tetragonal Au1 Fe1 Pd6 (#141); r2SCAN+DMFT at 600 K with a fixed double counting, paramagnetic; paramagnetic DMFT band gap 0.0 eV; largest instantaneous local magnetic moment along one axis from DMFT 3.14 μ_B; largest screened local moment along one axis from paramagnetic DMFT 3.05 μ_B
monoclinic K1 O8 Tc4 (#12), double counting: following, bands: r2scan, kelvin: 600; r2SCAN+DMFT at 600 K, paramagnetic; paramagnetic DMFT band gap 0.0 eV; long-time local moment from DMFT 2.63 μ_B; DMFT instantaneous local magnetic moment 2.86 μ_B
orthorhombic As1 Cs1 Mn4 S3 (#63), double counting: following, kelvin: 600; PBEsol+DMFT at 600 K, paramagnetic; paramagnetic DMFT band gap 2.2 eV; largest screened local moment along one axis from paramagnetic DMFT 4.70 μ_B; largest instantaneous local magnetic moment along one axis from DMFT 4.74 μ_B
Ni12Be5AlSi6 (P3), double counting: fixed, bands: r2scan, kelvin: 600; r2SCAN+DMFT at 600 K with a fixed double counting, paramagnetic; paramagnetic DMFT band gap 0.0 eV; ratio of the DMFT effective mass to the band mass 1.15; DMFT electronic specific heat coefficient per formula unit 9.4 mJ/(mol K²); largest screened local moment along one axis from paramagnetic DMFT 0.04 μ_B; largest instantaneous local magnetic moment along one axis from DMFT 0.94 μ_B
cubic MnN (manganese mononitride) (#216), double counting: fixed, bands: pbesol, kelvin: 600; PBEsol+DMFT at 600 K with no U on the anions and a fixed double counting, paramagnetic; paramagnetic DMFT band gap 0.0 eV; ratio of the DMFT effective mass to the band mass 4.43; DMFT electronic specific heat coefficient per formula unit 34.1 mJ/(mol K²); largest screened local moment along one axis from paramagnetic DMFT 1.93 μ_B; largest instantaneous local magnetic moment along one axis from DMFT 2.67 μ_B
tetragonal Al3 Mn4 Si5 (#99), double counting: fixed, bands: r2scan, kelvin: 600; r2SCAN+DMFT at 600 K with a fixed double counting, paramagnetic; paramagnetic DMFT band gap 0.0 eV; largest screened local moment along one axis from paramagnetic DMFT 1.36 μ_B; largest instantaneous local magnetic moment along one axis from DMFT 2.24 μ_B
triclinic C14 Li1 S4 Ti1 V1 (#1), double counting: fixed, bands: pbesol, kelvin: 600; PBEsol+DMFT at 600 K with a fixed double counting, paramagnetic; paramagnetic DMFT band gap 0.0 eV; ratio of the DMFT effective mass to the band mass 1.93; DMFT electronic specific heat coefficient per formula unit 14.9 mJ/(mol K²); largest screened local moment along one axis from paramagnetic DMFT 1.04 μ_B; largest instantaneous local magnetic moment along one axis from DMFT 2.02 μ_B
hexagonal Nb2 Se3 (#182), j: 0.15, double counting: fixed, bands: r2scan, kelvin: 600; r2SCAN+DMFT at 600 K with J = 0.15 eV and a fixed double counting, paramagnetic; paramagnetic DMFT band gap 0.0 eV; largest screened local moment along one axis from paramagnetic DMFT 1.29 μ_B; largest instantaneous local magnetic moment along one axis from DMFT 1.89 μ_B; vs experimental value: Nb2 Se3 (P21/m): band gap 0 eV (a metal, no gap)
YFe2SiC (Cmcm), u: 7.9, j: 0.97, double counting: fixed, bands: r2scan, kelvin: 600; r2SCAN+DMFT at 600 K with U = 7.9 eV, J = 0.97 eV and a fixed double counting, paramagnetic; paramagnetic DMFT band gap 0.0 eV; largest screened local moment along one axis from paramagnetic DMFT 0.72 μ_B; largest instantaneous local magnetic moment along one axis from DMFT 1.89 μ_B; vs experimental value: YFe2SiC (Cmcm): band gap 0 eV (a metal, no gap)
Fe2Rh (P-3m1), u: 6.2, double counting: fixed, bands: r2scan, kelvin: 600; r2SCAN+DMFT at 600 K with U = 6.2 eV and a fixed double counting, paramagnetic; paramagnetic DMFT band gap 0.0 eV; largest screened local moment along one axis from paramagnetic DMFT 2.57 μ_B; largest instantaneous local magnetic moment along one axis from DMFT 2.80 μ_B
TaCoRu2 (P4/mmm), double counting: fixed, bands: r2scan, kelvin: 600; r2SCAN+DMFT at 600 K with a fixed double counting, paramagnetic; paramagnetic DMFT band gap 0.0 eV; largest screened local moment along one axis from paramagnetic DMFT 1.16 μ_B; largest instantaneous local magnetic moment along one axis from DMFT 1.72 μ_B
L10 iron palladium, u: 2.1, j: 0.82, double counting: fixed, bands: r2scan, kelvin: 600; r2SCAN+DMFT at 600 K with U = 2.1 eV, J = 0.82 eV and a fixed double counting, paramagnetic; paramagnetic DMFT band gap 0.0 eV; largest screened local moment along one axis from paramagnetic DMFT 2.54 μ_B; largest instantaneous local magnetic moment along one axis from DMFT 2.85 μ_B
triclinic Al8 Fe4 La1 (#1), j: 0.76, double counting: fixed, kelvin: 600; PBEsol+DMFT at 600 K with J = 0.76 eV and a fixed double counting, paramagnetic; paramagnetic DMFT band gap 0.0 eV; largest screened local moment along one axis from paramagnetic DMFT 1.78 μ_B; largest instantaneous local magnetic moment along one axis from DMFT 2.31 μ_B
tetragonal Mn6 Sc2 W1 (#141), double counting: fixed, bands: r2scan, kelvin: 600; r2SCAN+DMFT at 600 K with a fixed double counting, paramagnetic; paramagnetic DMFT band gap 0.0 eV; largest screened local moment along one axis from paramagnetic DMFT 0.52 μ_B; largest instantaneous local magnetic moment along one axis from DMFT 2.03 μ_B
tetragonal Co1 Fe1 Ge2 La4 N6 Ti2 (#115), double counting: fixed, bands: pbesol, kelvin: 600; PBEsol+DMFT at 600 K with a fixed double counting, paramagnetic; paramagnetic DMFT band gap 0.0 eV; ratio of the DMFT effective mass to the band mass 1.50; DMFT electronic specific heat coefficient per formula unit 12.9 mJ/(mol K²); largest screened local moment along one axis from paramagnetic DMFT 0.62 μ_B; largest instantaneous local magnetic moment along one axis from DMFT 1.85 μ_B
hexagonal Fe1 Ge1 Sc1 (#189), double counting: fixed, kelvin: 600; PBEsol+DMFT at 600 K with a fixed double counting, paramagnetic; paramagnetic DMFT band gap 0.0 eV; ratio of the DMFT effective mass to the band mass 2.60; DMFT electronic specific heat coefficient per formula unit 31.9 mJ/(mol K²); largest screened local moment along one axis from paramagnetic DMFT 1.40 μ_B; largest instantaneous local magnetic moment along one axis from DMFT 2.17 μ_B